Computed values

Crystal  Symmetry  Case  Method  Remark  Result  measured
trigonal Hf5TaSiC3  #156  -  DFT (r2SCAN)  -  a-axis lattice constant 3.223 Å; cell parameter along the c axis 17.69 Å; D_calc 11.87 g/cm^3; nearest-neighbor distance averaged over all atoms 2.334 Å  -
rhombohedral CaS2C2O6F6  #148  -  r2SCAN+D3(BJ)  doubtful: the pseudopotential, basis or grid may have caused an error  a-axis lattice constant 5.241 Å; cell parameter along the c axis 31.16 Å; D_calc 2.273 g/cm^3  a = 5.605 Å (synchrotron X-ray powder diffraction)
triclinic Zn2SnGeAsSb3  #1  -  DFT-PBEsol  -  a-axis lattice constant 6.074 Å; lattice parameter b 6.085 Å; cell parameter along the c axis 7.420 Å; D_calc 5.642 g/cm^3; nearest-neighbor distance averaged over all atoms 2.539 Å; smallest first-neighbour distance of antimony 2.603 Å  -
rhombohedral CdMoF6  #148  biaxial ε_∥ = -1.6%, (0001) plane  DFT (r2SCAN)  -  a-axis lattice constant 5.136 Å; cell parameter along the c axis 15.18 Å; D_calc 4.632 g/cm^3; nearest-neighbor distance averaged over all atoms 1.993 Å; smallest first-neighbour distance of molybdenum 1.960 Å; longest Mo–neighbour distance in the first coordination sphere 1.960 Å  -